Calculated properties

When CaTiO3 (Pnma) is measured, the volume is 11.18 Å³/atom (diffraction). According to DFT (PBEsol), CaTiO₃ (calcium titanate) (R3m, rhombohedral) has an average volume per atom of 11.5 Å³ per atom. According to MACE-MPA-0 (machine-learned potential), Si₃C₂Ge (Imm2, orthorhombic) has an average volume per atom of 13.3 Å³ per atom. At the DFT (PBE) level, PbBaZr₂O₆ (P4/mmm, tetragonal) (-2% uniaxial strain along [100]) shows an average volume per atom of 14.8 Å³ per atom. Experiment gives GaTe (C2/m) a volume of 29.94 Å³/atom (diffraction). At the MACE-MPA-0+D3(BJ) (machine-learned potential) level, GaTe (gallium telluride) (P6₃mc, hexagonal) shows an average volume per atom of 29.1 Å³ per atom. According to PET-OMAD-S (machine-learned potential), WMoO₆ (P2₁, monoclinic) (+3% uniaxial strain along [010]) has an average volume per atom of 14.0 Å³ per atom. At the DFT (PBEsol) level, Ag6InSn (P4/mmm) shows an average volume per atom of 18.0 Å³ per atom. At the PBE+D3(BJ) level, HfSnS2Se2 (Pm) (+0.8% biaxial strain in the (100) plane) shows an average volume per atom of 24.1 Å³ per atom. According to DFT-LDA, Rh2NiCu (Cm) (+1.5% uniaxial strain along [100]) has an average volume per atom of 12.1 Å³ per atom. At the DFT (PBEsol) level, V₂MoS₆ (P4₂/mnm, tetragonal) (at 10 GPa) shows an average volume per atom of 16.0 Å³ per atom. According to DFT (r2SCAN), SrCuSb (P6₃/mmc, hexagonal) (+1% biaxial strain in the (0001) plane) has an average volume per atom of 26.5 Å³ per atom. When Ni (Fm-3m) is measured, the volume is 10.94 Å³/atom (293 K, diffraction). According to optB86b-vdW, Ni (nickel) has an average volume per atom of 10.6 Å³ per atom. At the PBE+D3(BJ) level, WTaS₂Se₂ (P-6m2, hexagonal) shows an average volume per atom of 19.3 Å³ per atom.